Simulation summary

Rb2CaPbO4 [P2/m]; PBEsol; average electron effective mass: 0.32 m0
V2ZnO6 [#38], +1% biaxial strain in the (001) plane; HSE06; theoretical E_gap: 3.4 eV [experiment: unstrained V2ZnO6 (C2/m): band gap 2.09 eV (powder, diffuse reflectance)]